r2SCAN+rVV10 predicts that MgZnO2 (P3m1) (remark: doubtful: it includes the strain energy of another functional's geometry) has a formation energy per atom of -2.33 eV/atom.
GGA-PBEsol predicts that scandium phosphate (ScPO₄) (I4̄) has a formation energy per atom of -2.91 eV/atom.
PW91 gives lithium bismuthate (LiBiO₃) (R3̄) (remark: doubtful: it includes the strain energy of another functional's geometry) a formation energy per atom of -1.15 eV/atom.
SevenNet-l3i5 (machine-learned potential) predicts that AgCoP₄ (P2₁/c) has a formation energy per atom of -0.15 eV/atom.
PET-OMAD-S (machine-learned potential) gives TiMgH₃ (Cmcm) a formation energy per atom of -0.25 eV/atom.
PBE+D3(BJ) gives RuIrBr6 (P-31m) a formation energy per atom of -0.45 eV/atom.
r²SCAN gives manganese ferrite (MnFe₂O₄) (Fd3̄m) (remark: doubtful: it includes the strain energy of another functional's geometry) a formation energy per atom of -1.46 eV/atom. When it is measured, the formation enthalpy is -1229 kJ/mol (298 K).
GGA-PBEsol gives Pt₂CoMn (Pmmm) a formation energy per atom of -0.22 eV/atom.
LDA gives WAs (I41md) a formation energy per atom of 0.08 eV/atom.
WC gives MoTi (R3̄m) a formation energy per atom of 0.17 eV/atom.
GGA-PBE gives Cd₃Ca₂Si (R3̄m) a formation energy per atom of -0.24 eV/atom.
GGA-PBEsol predicts that AlInPt₅ (P4/mmm) has a formation energy per atom of -0.45 eV/atom.
PBE+D3 predicts that Ga₂S₂Te (I4/mmm) (remark: doubtful: it includes the strain energy of another functional's geometry) has a formation energy per atom of -0.11 eV/atom.
GGA-PBEsol predicts that CsCl-type GaRu has a formation energy per atom of -0.32 eV/atom. When it is measured, the formation enthalpy is -70.8 kJ/mol (give or take 0.024, by direct synthesis calorimetry).
GGA-PBE predicts that AlGaIn₂Sb₄ (P3m1) has a formation energy per atom of -0.11 eV/atom.
GGA-PBE gives Zn₂MgO₃ (Pmm2) a formation energy per atom of -1.81 eV/atom.
GGA-PBE gives Co₁₀YSm (Pmmm) a formation energy per atom of -0.09 eV/atom.
RPBE predicts that AlGa₃Nb₄ (Pmmm) has a formation energy per atom of -0.23 eV/atom.
MACE-MPA-0+D3(BJ) (machine-learned potential) gives Mg4ZrTiO8 (C2/m) a formation energy per atom of -3.11 eV/atom.
WC predicts that L12 Fe3Pt (Pm-3m) (remark: doubtful: it includes the strain energy of another functional's geometry) has a formation energy per atom of -0.04 eV/atom.
GGA-PBE gives CuAu₂Pd₂Co (Pm) a formation energy per atom of 0.06 eV/atom.
GGA-PBE gives cesium hexafluoroaluminate (Cs₃AlF₆) (Fm3̄m) a formation energy per atom of -3.13 eV/atom.
r²SCAN predicts that IrTi₂TaO₈ (Pmmm) has a formation energy per atom of -2.67 eV/atom.
AM05 gives HfZrAl3C4 (P-6m2) (remark: doubtful: it includes the strain energy of another functional's geometry) a formation energy per atom of -0.49 eV/atom.
GGA-PBE predicts that Sn₂CGe (Cm) has a formation energy per atom of 0.58 eV/atom.
GGA-PBEsol predicts that AlBiO₃ (R3m) (remark: doubtful: it includes the strain energy of another functional's geometry) has a formation energy per atom of -2.21 eV/atom.
PET-MAD-S 1.6 (machine-learned potential) gives PbMgPAs (R3m) a formation energy per atom of -0.17 eV/atom.
r²SCAN gives an isolated sheet of ZnSiTe₃ a formation energy per atom of -0.03 eV/atom.
GGA-PBE gives Ga₄BAs₅ (R3m) a formation energy per atom of -0.15 eV/atom.
GGA-PBE gives SnTaPb₂O₆ (P4/mmm) a formation energy per atom of -1.68 eV/atom.
GGA-PBE predicts that Ni₂MnLa₃Si₇ (Amm2) has a formation energy per atom of -0.66 eV/atom.
PBE+D3(BJ) gives Ag2CuBi (Pmm2) (remark: doubtful: it includes the strain energy of another functional's geometry) a formation energy per atom of 0.15 eV/atom.